Crystal & Symmetry & Case & Theory & Remark & Result & expt. \\
\hline
GeHfCSn & P3m1, trigonal & - & MACE-MPA-0 (machine-learned potential) & without LO-TO splitting & top optical phonon 534 cm-1 & - \\
YNbO$_{4}$ & P-4m2, tetragonal & - & GGA-PBEsol & - & lattice constant a 3.556 Å; lattice constant c 5.349 Å; density 6.034 g/cm³; mean distance to the nearest neighbour 2.089 Å; shortest distance from O to its first shell of neighbours 2.013 Å; longest distance from O to its first shell of neighbours 2.563 Å & YNbO4 (C2/c): density = 5.52 g/cm³ \\
Fe2P-type BaI$_{2}$ & - & - & PBEsol+D3(BJ) & - & volume 38.3 Å³/atom & BaI2 (Pnma): volume = 42.18 Å³/atom (diffraction) \\
TiVMnCu & P4mm, tetragonal & - & GGA-PBE & - & theoretical band gap 0.00 eV & - \\
Mn2SSe & C2/m & - & LDA & doubtful: it includes the strain energy of another functional's geometry & energy of formation -0.28 eV/atom & - \\
ordered CsI$_{0.5}$Br$_{0.5}$ & Fm-3m, cubic & - & GGA-PBEsol & - & energy of formation -1.78 eV/atom & - \\
ordered GaP$_{0.5}$As$_{0.5}$ & P-4m2, tetragonal & +2.25% shear strain between [110] and [001] & GGA-PBE & - & energy relative to the unstrained cell 2.011 meV/atom; shear stress 1.285 GPa & - \\
L12 Pd$_{3}$Au & - & - & RPBE & - & volume 16.5 Å³/atom & - \\
In$_{3}$GaP$_{2}$As$_{2}$ & Cm, monoclinic & +3% biaxial strain in the (001) plane & GGA-PBEsol & - & longest distance from P to its first shell of neighbours 2.595 Å; strain normal to the (001) plane -2.589 % & - \\
rhombohedral RbGeI$_{3}$ & R3m, rhombohedral & - & LDA & without LO-TO splitting & top optical phonon 111 cm-1 & - \\
ZrMo3N4 & Cmmm & - & GGA-PBE & - & volume 10.6 Å³/atom & - \\
HfZrNb2S8 & C2/m & - & GGA-PBE & - & density of states within about 0.4 eV of the Fermi level 0.391 states/eV per atom & - \\
Li$_{6}$O$_{2}$ClBr & P4/mmm, tetragonal & +2% biaxial strain in the (001) plane & TPSS & doubtful & hole mass (harmonic mean over directions) 1.182 m_e & - \\
MoAl2 & P4/mmm & - & EAM (force field) & - & volume 22.0 Å³/atom & - \\
Ca$_{2}$Fe$_{3}$Ge$_{2}$ & Pmma, orthorhombic & - & GGA-PBE & - & energy of formation -0.24 eV/atom & - \\
Li$_{4}$SiCO$_{6}$ & C2, monoclinic & - & MACE-MPA-0 (machine-learned potential) & without LO-TO splitting & top optical phonon 1352 cm-1 & - \\